monoclinic ordered In0.5Ga0.5As0.25P0.75 (Pm) / DFT (r2SCAN) / mean atomic volume: 24 A^3/atom
PdSnTe4 (C2/m) / DFT (LDA) / ΔE_f: -0.2 eV atom⁻¹
CaTiF6 (Fm-3m), +2% uniaxial strain along [110], other dimensions held / N12 / average ε_∞: 2.067 / static refractive index n(0) averaged over directions: 1.438
tetragonal MgNb2Rh3 (P4/mmm) / HISS / mean atomic volume: 15 A^3/atom
cinnabar (HgS) (P3221), +0.8% biaxial strain in the (11-20) plane / PBEsol+D3 (remark: without LO-TO splitting) / highest Γ-point phonon frequency: 314 cm-1; vs lab value: unstrained HgS (P3121): highest zone-centre phonon 342 cm⁻¹ (Raman and infrared spectroscopy)
LuScGe2O7 (C2) / r²SCAN0 / calculated minimum direct energy gap: 7.061 eV
trigonal Au2InLaO4 (P-3m1) / DFT-PBEsol / mean atomic volume: 17 A^3/atom
trigonal SSb (P-3m1) / rVV10 / calculated bandgap energy: 0.0 eV
antiperovskite HLi3S / SCAN+rVV10 / calculated bandgap energy: 5.1 eV
scheelite-type CaMoO4, (110)-plane biaxial strain: +1%, cell clamped out of plane / DFT (r2SCAN) / minimum optical phonon frequency ω_min at the Γ point (imaginary modes negative): 112.5 cm-1
hexagonal Cu3Ni2Zn (P6/mmm) / DFT (r2SCAN) / density: 8.243 g/cc / average nearest-neighbour interatomic distance: 2.410 Å / a-axis length: 4.616 Å / cell length c: 4.077 Å / average of the 6 shortest interatomic distances from the Zn site: 2.665 Å
orthorhombic BiCs2Li4Sb (Pmm2) / MACE-MPA-0 (machine-learned potential) / ΔE_f: -0.5 eV atom⁻¹